Simulation summary

Task: estimate the DFT-r2SCAN result for ZrV<sub>6</sub>Mn<sub>2</sub> (C2/m).
Answer: a-axis lattice constant 9.646 Å, b-axis lattice constant 2.946 Å, lattice parameter c 9.123 Å, mass density 6.932 g cm⁻³, mean nearest-neighbour (NN) spacing 2.496 Å and interaxial angle β in the conventional cell 110.6 degrees

Task: estimate the r2SCAN+rVV10 result for an As<sub>Te</sub> center (site 5 of 6) in HfMo<sub>3</sub>Se<sub>2</sub>Te<sub>6</sub> (P3m1) (1-in-24 replacement).
Answer: a-axis lattice constant 3.566 Å, lattice parameter c 27.52 Å, average bond length at the dopant site (3 nearest neighbors) 2.509 Å and change in average atomic volume -0.826 %

Q: What does DFT-r2SCAN give for a Zn<sub>Li</sub> center in Na<sub>2</sub>Li<sub>2</sub>RuO<sub>4</sub> (C2/m) (1-in-6 replacement) (remark: not the ground state)?
A: The a-axis lattice constant is 10.63 Å, the b-axis lattice constant is 3.185 Å, the lattice parameter c is 7.653 Å, the average bond length at the dopant site (4 nearest neighbors) is 1.948 Å and the change in average atomic volume is 1.909 %.

Task: estimate the DFT-r2SCAN result for GeSi<sub>8</sub>C (Imm2).
Answer: a-axis lattice constant 3.702 Å, b-axis lattice constant 3.709 Å and lattice parameter c 26.40 Å

Task: estimate the DFT-r2SCAN result for Cd5ZnTe6 (Pm).
Answer: a-axis lattice constant 7.941 Å, b-axis lattice constant 4.582 Å and lattice parameter c 11.24 Å

Task: estimate the DFT-PBEsol result for a Ge<sub>Ga</sub> center (6-fold site) in InGa<sub>3</sub>Al<sub>2</sub>Sb<sub>6</sub> (P2) (1-in-12 replacement).
Answer: a-axis lattice constant 7.637 Å, b-axis lattice constant 3.196 Å, lattice parameter c 11.74 Å, average bond length at the dopant site (6 nearest neighbors) 3.025 Å and change in average atomic volume 0.041 %

Q: What does DFT-r2SCAN give for a Fe<sub>Rh</sub> center (site 4 of 5) in Ru<sub>7</sub>Rh<sub>5</sub> (P3m1) (doped with 6.67% iron)?
A: The a-axis lattice constant is 2.704 Å, the lattice parameter c is 25.69 Å, the average bond length at the dopant site (12 nearest neighbors) is 2.680 Å and the change in average atomic volume is -0.226 %.

Q: What does DFT-r2SCAN give for a Cl<sub>Se</sub> center in ordered ScSe<sub>0.8</sub>S<sub>0.2</sub> (I4/m) (1-in-12 replacement)?
A: The a-axis lattice constant is 8.581 Å, the lattice parameter c is 5.396 Å, the average bond length at the dopant site (6 nearest neighbors) is 2.879 Å and the change in average atomic volume is -0.200 %.

Task: estimate the r2SCAN+D3(BJ) result for SnPt<sub>3</sub>S<sub>4</sub>Se<sub>4</sub> (P-3m1).
Answer: a-axis lattice constant 3.658 Å and lattice parameter c 21.63 Å

Task: estimate the DFT-r2SCAN result for a Hf<sub>Nb</sub> center (6-fold site) in Nb<sub>3</sub>Si<sub>2</sub> (P4/mbm) (1-in-18 replacement).
Answer: a-axis lattice constant 6.739 Å, lattice parameter c 3.519 Å, average bond length at the dopant site (6 nearest neighbors) 2.687 Å and change in average atomic volume 0.625 %

Task: estimate the r2SCAN+D3(BJ) result for TiMoS<sub>2</sub>SeTe (Pm).
Answer: a-axis lattice constant 5.907 Å, b-axis lattice constant 3.358 Å, lattice parameter c 6.656 Å, mass density 5.477 g cm⁻³, mean nearest-neighbour (NN) spacing 2.478 Å and mean interatomic distance between molybdenum and its 6 nearest neighbouring atoms 2.549 Å

Q: What does DFT-r2SCAN give for Ta substituting for Cr in C11b Cr2Al (I4/mmm) (1 in 18)?
A: The a-axis lattice constant is 2.965 Å, the lattice parameter c is 8.641 Å, the average bond length at the dopant site (4 nearest neighbors) is 2.489 Å and the change in average atomic volume is 2.539 %.

Q: What does DFT-HSE06 give for an Ag<sub>Li</sub> center in LiH<sub>2</sub>AsOF<sub>6</sub> (Imma) (1-in-4 replacement)?
A: The a-axis lattice constant is 7.759 Å, the b-axis lattice constant is 10.76 Å, the lattice parameter c is 6.431 Å, the average bond length at the dopant site (6 nearest neighbors) is 2.494 Å and the change in average atomic volume is 6.065 %.

Measurements on NiCo2S4 (Fd-3m) find a = 9.392 Å (spinel).
Q: What does DFT-r2SCAN give for nickel cobalt sulfide (NiCo<sub>2</sub>S<sub>4</sub>) (Fd-3m)?
A: The a-axis lattice constant is 9.294 Å.

When Ti (fcc, Fm-3m) is measured, a = 4.116 Å (film, nanostructure, nanocrystalline, ECR plasma sputtered on NaCl, X-ray and electron diffraction).
Q: What does DFT-r2SCAN give for titanium (Ti) (Fm-3m)?
A: The a-axis lattice constant is 4.113 Å.

Task: estimate the DFT-r2SCAN result for a Cr<sub>Cu</sub> center in Cu<sub>2</sub>NiZnTe<sub>4</sub> (I-42m) (1-in-8 replacement) (remark: doubtful: the cells may be in different spin or electronic states, so their differences needn't come from the stated change).
Answer: a-axis lattice constant 5.900 Å, lattice parameter c 11.85 Å and change in average atomic volume 2.080 %

Task: estimate the DFT-PBEsol result for a Dy<sub>Lu</sub> center in lutetium stannate (Lu<sub>2</sub>Sn<sub>2</sub>O<sub>7</sub>) (Fd-3m) (1-in-8 replacement).
Answer: a-axis lattice constant 10.30 Å, average bond length at the dopant site (8 nearest neighbors) 2.416 Å and change in average atomic volume 0.371 %

Q: What does r2SCAN+D3(BJ) give for a Ta<sub>Zr</sub> center in ZrPt<sub>2</sub>Se<sub>4</sub>Te<sub>2</sub> (P3m1) (1-in-4 replacement)?
A: The a-axis lattice constant is 3.798 Å, the lattice parameter c is 17.08 Å, the average bond length at the dopant site (6 nearest neighbors) is 2.715 Å and the change in average atomic volume is -0.468 %.

In experiments on PdIn (Pm-3m), a = 3.243 Å.
Task: estimate the DFT-r2SCAN result for B2 PdIn.
Answer: a-axis lattice constant 3.267 Å

Task: estimate the DFT-r2SCAN result for P substituting for N (site 3 of 6) in Sc4In3AlN8 (Pmm2) (1 in 16).
Answer: a-axis lattice constant 3.240 Å, b-axis lattice constant 6.509 Å, lattice parameter c 9.109 Å, average bond length at the dopant site (6 nearest neighbors) 2.440 Å and change in average atomic volume 4.409 %

Q: What does DFT-r2SCAN give for a Sn<sub>Al</sub> center in PtZn<sub>2</sub>Al (P6<sub>3</sub>/mmc) (1-in-8 replacement)?
A: The a-axis lattice constant is 4.262 Å, the lattice parameter c is 8.000 Å, the average bond length at the dopant site (3 nearest neighbors) is 2.567 Å and the change in average atomic volume is 1.781 %.

Task: estimate the DFT-PBEsol result for Y2Ir4NiGa3 (C222).
Answer: a-axis lattice constant 5.630 Å, b-axis lattice constant 5.640 Å and lattice parameter c 10.74 Å

Task: estimate the DFT-HSE06 result for a Be<sub>Zn</sub> center in zinc silicate phase II (1-in-8 replacement).
Answer: a-axis lattice constant 6.909 Å, lattice parameter c 6.421 Å, average bond length at the dopant site (4 nearest neighbors) 1.690 Å and change in average atomic volume -4.193 %

Q: What does DFT-r2SCAN give for InGaAlSb<sub>3</sub> (Cm)?
A: The a-axis lattice constant is 14.73 Å, the b-axis lattice constant is 4.444 Å and the lattice parameter c is 6.291 Å.

Q: What does DFT-r2SCAN give for a Ti<sub>Y</sub> center in YInAlN<sub>3</sub> (P2<sub>1</sub>) (1-in-6 replacement)?
A: The a-axis lattice constant is 6.011 Å, the b-axis lattice constant is 5.363 Å, the lattice parameter c is 6.029 Å, the average bond length at the dopant site (4 nearest neighbors) is 1.977 Å and the change in average atomic volume is -1.299 %.

Task: estimate the DFT-r2SCAN result for a Pb<sub>Ge</sub> center in Hf<sub>3</sub>Ta<sub>2</sub>Ge<sub>3</sub> (P6<sub>3</sub>/mcm) (1-in-12 replacement).
Answer: a-axis lattice constant 7.884 Å, lattice parameter c 5.417 Å, average bond length at the dopant site (11 nearest neighbors) 2.952 Å and change in average atomic volume 1.708 %

Q: What does DFT-PBEsol give for HfIrCoZn (F-43m)?
A: The a-axis lattice constant is 6.104 Å, the mass density is 14.46 g cm⁻³, the mean nearest-neighbour (NN) spacing is 2.643 Å and the mean interatomic distance between zinc and its 8 nearest neighbouring atoms is 2.643 Å.

Task: estimate the DFT-PBEsol result for oxygen substituting for fluorine (3-fold site) in UCaLiF₈ (I4̄, tetragonal) (x_O = 6.25%).
Answer: a-axis lattice constant 5.234 Å, lattice parameter c 10.79 Å, mean separation between the doped site and its nearest neighbour (NN) 1.865 Å and change in average atomic volume -0.976 %

Task: estimate the DFT-r2SCAN result for MgGa<sub>2</sub>GeN<sub>4</sub> (I-42m).
Answer: a-axis lattice constant 4.574 Å, lattice parameter c 8.814 Å, mass density 5.266 g cm⁻³, mean nearest-neighbour (NN) spacing 1.913 Å and smallest interatomic separation 1.866 Å

Q: What does DFT-HSE06 give for a Zn<sub>Ni</sub> center in Y<sub>2</sub>CoNiO<sub>6</sub> (R-3) (1-in-4 replacement)?
A: The a-axis lattice constant is 5.403 Å, the lattice parameter c is 12.56 Å, the average bond length at the dopant site (6 nearest neighbors) is 2.041 Å and the change in average atomic volume is 0.592 %.

Q: What does r2SCAN+D3(BJ) give for phosphorus substituting for selenium in ReTa₃S₆Se₂ (Cm, monoclinic) (substituted fraction x = 1/4)?
A: The a-axis lattice constant is 6.579 Å, the b-axis lattice constant is 24.71 Å, the lattice parameter c is 3.290 Å, the average bond length at the dopant site (3 nearest neighbors) is 2.435 Å and the change in average atomic volume is -1.302 %.

Task: estimate the DFT-r2SCAN result for lithium orthotantalate (Li<sub>3</sub>TaO<sub>4</sub>) (C2/m).
Answer: a-axis lattice constant 9.821 Å, b-axis lattice constant 3.041 Å and lattice parameter c 5.113 Å